B3N3H6 (P43212): calculated and measured properties

Density. Calculations give 1.218 g/cm³ with r2SCAN+D3(BJ) and 1.23 g/cm³ with r2SCAN+rVV10. In the lab it is 1.115 g/cm³ (tetragonal, 115 K, calculated from lattice parameters).

Lattice constant c. Calculations give 15.93 Å with r2SCAN+D3(BJ). In the lab it is 16.315 Å (tetragonal, 160 K) and 16.315 Å (diffraction).

Lattice constant a. Calculations give 5.25 Å with r2SCAN+D3(BJ). Measurements give 5.463 Å (diffraction), 5.428 Å (tetragonal, 115 K) and 5.463 Å (tetragonal, 160 K).

Highest zone-center phonon (calculated without LO-TO splitting). Calculations give 3601 cm⁻¹ with r2SCAN+D3(BJ), 3649 cm⁻¹ with HSE06+D3(BJ), 3560 cm⁻¹ with PET-MAD-S 1.6+D3(BJ) (machine-learned potential) and 3476 cm⁻¹ with rVV10. Measurements give 3442 cm⁻¹ (105 K, ATR infrared spectroscopy).

Volume. Calculations give 9.418 Å³/atom with PET-MAD-S 1.6+D3(BJ) (machine-learned potential), 9.25 Å³/atom with r2SCAN+D4, 9.449 Å³/atom with HSE06+D3(BJ), 9.148 Å³/atom with r2SCAN+D3(BJ), 9.05 Å³/atom with r2SCAN+rVV10 and 9.174 Å³/atom with rVV10. Measurements give 10.14 Å³/atom (diffraction).